Task: estimate the GGA-PBEsol result for ScGaAlN3 [I4mm] (-2% biaxial strain in the (001) plane).
Answer: lattice constant a 2.987 Å, lattice constant c 12.85 Å, density 5.320 g/cm³, mean distance to the nearest neighbour 2.046 Å, shortest distance from Sc to its first shell of neighbours 2.115 Å and longest distance from Sc to its first shell of neighbours 2.225 Å

Q: What does GGA-PBEsol give for trigonal AlGa2P2As [P3m1, no. 156] (under 6 GPa)?
A: The lattice constant a is 3.817 Å, the lattice constant c is 9.364 Å, the density is 4.262 g/cm³, the mean distance to the nearest neighbour is 2.324 Å, the shortest distance from As to its first shell of neighbours is 2.367 Å and the longest distance from As to its first shell of neighbours is 2.393 Å.

Q: What does GGA-PBEsol give for trigonal VTiBa2S6 [P-3m1, no. 164]?
A: The lattice constant a is 6.661 Å, the lattice constant c is 5.574 Å, the density is 4.386 g/cm³, the mean distance to the nearest neighbour is 2.562 Å, the shortest distance from Ba to its first shell of neighbours is 3.331 Å and the longest distance from Ba to its first shell of neighbours is 3.421 Å.

Task: estimate the GGA-PBEsol result for hexagonal AlTi2N [P63/mmc, no. 194] (biaxially strained by -2% in the (0001) plane).
Answer: lattice constant a 2.905 Å, lattice constant c 13.69 Å, density 4.540 g/cm³, mean distance to the nearest neighbour 2.236 Å, shortest distance from N to its first shell of neighbours 2.046 Å and longest distance from N to its first shell of neighbours 2.046 Å
Experiment gives unstrained AlTi2N (H phase, P63/mmc) a = 2.989, c = 13.614 Å (298 K). Experiment gives unstrained AlTi2N (hexagonal H phase, P63/mmc) a density of 4.3 g/cm³ (calculated from lattice parameters).

Q: What does PBE+D3(BJ) give for monoclinic AlInSe2Te [Cm, no. 8]?
A: The lattice constant a is 6.826 Å, the lattice constant b is 3.874 Å, the lattice constant c is 9.629 Å, the density is 5.573 g/cm³, the mean distance to the nearest neighbour is 2.619 Å and the β of the conventional cell is 90.29 °.

Task: estimate the r2SCAN+D3(BJ) result for trigonal Ga2In2Se3Te [P3m1, no. 156].
Answer: lattice constant a 3.964 Å, lattice constant c 33.44 Å, density 5.354 g/cm³, mean distance to the nearest neighbour 2.584 Å, shortest distance from Ga to its first shell of neighbours 2.439 Å and longest distance from Ga to its first shell of neighbours 2.636 Å

Q: What does GGA-PBE give for LiBeSb [P63/mmc]?
A: The lattice constant a is 4.118 Å, the lattice constant c is 8.017 Å, the density is 3.885 g/cm³ and the mean distance to the nearest neighbour is 2.621 Å.

Task: estimate the GGA-PBE result for rhombohedral ordered In1.5Al0.5O3 [R3, no. 146] (R3 atomic arrangement with 50% mixed pairs).
Answer: lattice constant a 5.392 Å, lattice constant c 14.26 Å, density 6.485 g/cm³ and mean distance to the nearest neighbour 2.017 Å

Task: estimate the rev-vdW-DF2 result for YbGePCl [R3m] (+1.6% biaxial strain in the (0001) plane).
Answer: lattice constant a 3.872 Å, lattice constant c 22.34 Å, density 5.358 g/cm³, mean distance to the nearest neighbour 2.627 Å, shortest distance from Yb to its first shell of neighbours 2.697 Å and longest distance from Yb to its first shell of neighbours 2.861 Å

Task: estimate the r²SCAN result for monoclinic Sn2Ge2SeTe3 [Cm, no. 8] (+0.75% uniaxial strain parallel to [001]).
Answer: lattice constant a 14.38 Å, lattice constant b 4.273 Å, lattice constant c 7.895 Å, density 5.930 g/cm³, mean distance to the nearest neighbour 2.825 Å and shortest distance from Ge to its first shell of neighbours 2.813 Å

Q: What does GGA-PBE give for monoclinic Al5Ni [C2/m, no. 12] (-1.5% uniaxial strain parallel to [100])?
A: The lattice constant a is 13.92 Å, the lattice constant b is 2.877 Å, the lattice constant c is 4.749 Å, the density is 3.584 g/cm³, the mean distance to the nearest neighbour is 2.651 Å and the shortest distance from Al to its first shell of neighbours is 2.612 Å.

Q: What does GGA-PBE give for tetragonal AuKF4 [I4/mcm, no. 140]?
A: The lattice constant a is 6.214 Å, the lattice constant c is 11.48 Å and the density is 4.676 g/cm³.
In the lab, it shows a = 5.99, c = 11.38 Å (powder diffraction) and a density of 5.07 g/cm³ (KBrF4 type, powder, X-ray density).

Task: estimate the r²SCAN result for monoclinic BiBaO3 [C2/m, no. 12] (biaxially strained by +0.5% in the (001) plane).
Answer: lattice constant a 10.71 Å, lattice constant b 6.188 Å, lattice constant c 6.206 Å, density 7.837 g/cm³, mean distance to the nearest neighbour 2.264 Å and shortest distance from Bi to its first shell of neighbours 2.136 Å
When BiBaO3 (perovskite, C2/m) is measured, a = 4.354 Å (pseudo-cubic cell parameter of monoclinic crystal, powder x-ray diffraction, on the paper's own axes). When unstrained BiBaO3 (orthorhombic) is measured, the density is 7.88 g/cm³.

Q: What does r²SCAN give for Ti2CN [Cm]?
A: The lattice constant a is 9.586 Å, the lattice constant b is 4.284 Å, the lattice constant c is 6.056 Å, the density is 5.141 g/cm³, the mean distance to the nearest neighbour is 2.126 Å and the β of the conventional cell is 108.4 °.

Task: estimate the GGA-PBE result for tetragonal ZrHfGe2O8 [I-4, no. 82].
Answer: lattice constant a 4.901 Å, lattice constant c 10.64 Å, density 7.054 g/cm³, mean distance to the nearest neighbour 1.853 Å, shortest distance from O to its first shell of neighbours 1.795 Å and longest distance from O to its first shell of neighbours 1.795 Å

Task: estimate the PBE+D3(BJ) result for monoclinic ordered WS0.5Se1.5 [P2/m, no. 10].
Answer: lattice constant a 5.621 Å, lattice constant b 3.249 Å, lattice constant c 12.66 Å, density 9.148 g/cm³, mean distance to the nearest neighbour 2.470 Å and β of the conventional cell 90.51 °